When C substituting for As (site 1 of 4) in Ga7AlAs8 (Cmm2) (1 in 16) is calculated with r2SCAN+rVV10 (remark: doubtful), the substitutional energy is 2.53 eV. We ran PBEsol on a (11-20) slab of C2Ga2Mo3V (P3m1) (6.0 Å thick) and found that its work function φ is 4.03 eV. When substitutional As on the S site (next to 4 Cd) in ordered Cd0.8Zn0.2S (I-4) (1/15 substitution) is calculated with WC (remark: doubtful: the moment doesn't fit the electron count, so bands are partly filled on this k-mesh), the net spin magnetic moment per cell is 0.855 μ_B and the largest local magnetic moment (spin contribution) is 0.160 μ_B. When a (10-10) slab of potassium bismuth sulfide (P-3m1) (10.5 Å thick) is calculated with TPSS, the ionization energy is 4.97 eV. When Ge3Pt4SiTa4 (Cm) is calculated with PBEsol, the bulk modulus B is 206 GPa. We ran HSE06 on a (110) slab of Ba4LaMg5 (P4/mmm) (8.9 Å thick) and found that its calculated E_gap is 0.00 eV. We ran r2SCAN on a neutral Hf vacancy in HfPdPtSc (F-43m) (supercell of 32 atoms) and found that its mean radial displacement of the defect's first coordination shell (positive outward) is 0.282 angstrom and its maximum host-atom displacement is 0.286 angstrom. When a neutral Pt vacancy in ordered PtS0.5Se0.5 (P-4m2) (supercell of 32 atoms) is calculated with CAM-B3LYP (remark: doubtful), the calculated largest eigenvalue gap in the neighborhood of the Fermi level is 2.347 eV. When a neutral Pd vacancy (site 3 of 3) in AlPd5Pt2 (Pbam) (supercell of 32 atoms) is calculated with WC, the mean density of states in a window of roughly ±0.4 eV centred on E_F is 1.052 states/eV per atom. When Au4BaPd2 (I4/mmm) is calculated with PET-MAD-S 1.6 (machine-learned potential), the mean atomic volume is 20.0 Å³ per atom. When an isolated sheet of At2FLa (R3m) (number of layers: 1) is calculated with TM (remark: doubtful: it includes the strain energy of another functional's geometry), the formation energy per atom is -2.49 eV per atom. We ran MACE-MPA-0 (machine-learned potential) on substitutional As on the Sn site in A15 SnTa3 (1/8 substitution) and found that its substitutional energy is -0.18 eV. We ran r2SCAN on a neutral Al vacancy (next to 1 As and 3 Sb) in Al2AsIn2Sb3 (P3m1) (supercell of 32 atoms) and found that its calculated HOMO-LUMO gap is 0.000 eV. When the (110) surface of ZrIrNiAl (F-43m) (8.8 Å film) is calculated with r2SCAN, the ⟨d_NN⟩ is 2.599 angstrom, the slab thickness between the outermost nuclei is 6.866 angstrom and the minimum interatomic distance is 2.525 angstrom. When zircon-type ScVO4 (I41/amd) is calculated with HSE06, the mean atomic volume is 11.7 Å³ per atom. Experimentally, it has a volume of 11.72 Å³/atom (diffraction). We ran r2SCAN+rVV10 on KNaZnO2 (C2/c) and found that its mean atomic volume is 14.7 Å³ per atom. In the lab, KNaZnO2 (P21/c) shows a volume of 15.13 Å³/atom (diffraction). When AlNiSc2 (P4/mmm) is calculated with HSEsol, the mean density of states in a window of roughly ±0.2 eV centred on E_F is 0.473 states/eV per atom and the ⟨v_F⟩ is 4.691 10⁵ m/s. We ran HSE03 on a (11-20) slab of silver orthotellurate (R-3) (5.1 Å thick) and found that its conduction band minimum below the vacuum level is 4.58 eV. We ran PBEsol on the (100) surface of Sr2CuGe2O7 (P-421m) (4.1 Å film) and found that its magnetic moment per atom is 0.08 μB per atom. We ran HISS on the (010) surface of Pb4O2SBr2 (C2/m) (4.1 Å film) and found that its calculated direct gap E_g,dir is 3.429 eV. We ran r2SCAN+SOC on substitutional Ga on the As site in ordered Sc5Sb1.5As1.5 (P-62m) (1/6 substitution) and found that its mean density of states in a window of roughly ±0.4 eV centred on E_F is 0.749 states/eV per atom. We ran r2SCAN on the (110) surface of Ti2CrRh (P4/mmm) (4.2 Å film) and found that its work function φ is 4.09 eV. When the (010) surface of CsRbPb2Bi2 (Imm2) (10.5 Å film) is calculated with r2SCAN, the ionization energy is 3.52 eV. We ran GW (G₀W₀@PBEsol) on substitutional Si on the Be site in wurtzite beryllia (P6_3mc) (1/24 substitution) (remark: doubtful) and found that its calculated largest eigenvalue gap in the neighborhood of the Fermi level is 5.270 eV. As measured, undoped BeO (P63mc) has a band gap of 10.6 eV.